Simulation summary

3R-TaS2 in R3m, rhombohedral, atomically thin sheet, 1L
functional: LDA
work function: 6.1 eV
experimental value: TaS2 (P63/mmc): work function = 5.6 eV

TiNbRu2(110) surface in Fm-3m, cubic, film thickness 8.9 Å
functional: PBE
work function: 4.4 eV